[DD-r2SCANH] BeSiO3 in I-42d: minimum direct energy gap less the fundamental gap with the dielectric-dependent hybrid DD-r²SCANH = 0.00 eV
[r2SCAN+rVV10] osmium pentafluoride in C222_1: maximum local magnetic moment = 1.27 Bohr magnetons, magnetisation μ0M = 0.00 T, FM stabilisation energy against the most favourable competing order = -32 meV per magnetic atom
[DFT (PBEsol)] Cs3CoS3 in C2/m: maximum local magnetic moment = 1.87 Bohr magnetons, magnetisation μ0M = 0.00 T, absolute spin polarisation at the Fermi level = 0.0 %, FM stabilisation energy against the most favourable competing order = -41 meV per magnetic atom
[r2SCAN meta-GGA] Y2PtSn in Amm2, non-spin-polarized: E_f = -1.1 eV atom⁻¹
[the learned potential PET-MAD (on structures that it relaxed and DFT didn't)] sodium lutetium fluoride in P1, ion: Na, by: vacancy: Na vacancy migration barrier from a machine-learned potential = 0.08 eV
[r2SCAN+D4] LiGeI3 in R3m: E_f = -0.7 eV atom⁻¹
[the RPA on formation and cohesion (on PBEsol's orbitals)] lanthanum diarsenide in P-1 (remark: from grey As): formation energy from exact exchange plus RPA correlation (EXX+RPA) = -1.10 eV atom⁻¹
[DFT (PBE)] Pd3Ga in Pm-3m: modulus of elasticity in shear = 41 GPa, modulus of elasticity in tension = 113 GPa
[r2SCAN+rVV10] Cs2SbBr2Cl4 in P4/mmm: E_f = -1.6 eV atom⁻¹
[r2SCAN+U] Ni3Al2F15 in Cm (remark: the magnetic order is undecided): net magnetic moment μ = 0.1 Bohr magnetons per atom
[DFT (PBE)] YZrN2Cl in P3m1: E_f = -1.8 eV atom⁻¹
[HSE06 hybrid DFT] beta-yttrium disilicate: E_f = -3.4 eV atom⁻¹
[DFT (PBE)] vacancy-ordered double perovskite Cs2PdI6: mass density = 4.70 g/cm^3, energy above the convex hull of competing phases = 10 meV/atom, atomisation energy per atom = 2.25 eV atom⁻¹
[r2SCAN meta-GGA] LaOsO4 in C2/c: net magnetic moment μ = 0.0 Bohr magnetons per atom
[r2SCAN+D4] RhTeCl in P6_3mc: average volume per atom = 23 Å3/atom
[PBEsol+DMFT at 600 K, paramagnetic] lithium cobalt silicate in Pc, double counting: following, kelvin: 600: largest long-lived local moment of the paramagnet along a single axis from dynamical mean-field theory = 2.9 Bohr magnetons, maximum DMFT instantaneous local moment √⟨m_z²⟩ = 2.89 Bohr magnetons
[r2SCAN+rVV10] NbKrBr5 in P-1, non-spin-polarized: mass density = 4.21 g/cm^3, atomisation energy per atom = 2.90 eV atom⁻¹
[PBEsol+DMFT at 600 K, paramagnetic] Y2Mn6O9 in P-31m, double counting: following, kelvin: 600: DMFT band gap in the paramagnetic phase = 3.7 eV, largest long-lived local moment of the paramagnet along a single axis from dynamical mean-field theory = 4.8 Bohr magnetons, maximum DMFT instantaneous local moment √⟨m_z²⟩ = 4.86 Bohr magnetons
[DFT (PBE)] LiGaF4 in C222_1: E_f = -2.7 eV atom⁻¹
[HSE06 hybrid DFT] Lu2HfN3Br in R-3m: calculated Eg = 2.6 eV
[r2SCAN meta-GGA] LiSbO3 in Pnna: modulus of elasticity in shear = 70.8 GPa, modulus of elasticity in tension = 176 GPa
[r2SCAN+U] Cr2ThSi2O8 in P422: E_f = -2.9 eV atom⁻¹
[DFT (PBEsol)] Cs2BF3(BF4)2 in C2: net magnetic moment μ = 0.0 Bohr magnetons per atom
[r2SCAN meta-GGA] Sc2CoNi2Si5 in Ibam: net magnetic moment μ = 0.0 Bohr magnetons per atom
[BEEF-vdW against the same mixture] Li3FeSe2I2 in P-4m2, compare: mixture: formation energy from competing phases (BEEF-vdW) = 16 meV/atom
[r2SCAN meta-GGA] brannerite UTi2O6: average volume per atom = 12 Å3/atom; vs expt.: volume 12.45 Å³/atom (diffraction)
[r2SCAN meta-GGA] ScInO3 in R-3: mass density = 5.65 g/cm^3, energy above the convex hull of competing phases = 37 meV/atom, atomisation energy per atom = 5.81 eV atom⁻¹
[DFT (PBE)] TbMgCu in P-62m: mass density = 6.33 g/cm^3, total DOS at the Fermi energy = 0.84 per eV per atom
[r2SCAN+U] SrNiTi2O6 in R3: average volume per atom = 11 Å3/atom
[r2SCANh] defect chalcopyrite cadmium thioaluminate: calculated Eg = 4.0 eV; vs expt.: band gap 4.2 eV (tetragonal, approximate)
[r2SCAN meta-GGA] Gd2Th5O13 in P1: average volume per atom = 15 Å3/atom
[r2SCAN+rVV10] BaAgTeF in P4/nmm: net magnetic moment μ = 0.0 Bohr magnetons per atom